Computed values

crystal	space group	system	method	remark	result	experiment
ScIn5B2N8	P3m1	-	LAK	-	electron band mass 0.12 mₑ	-
Ba2YNbO6 (BYNO)	Fm-3m, No. 225	+2.4% biaxial strain in the (001) plane, other dimensions held	GGA-PBEsol	without LO-TO splitting	highest optical phonon frequency at Γ 759 cm^-1	unstrained Ba2YNbO6 (Fm-3m): highest zone-centre phonon 806 cm⁻¹ (powder, Raman)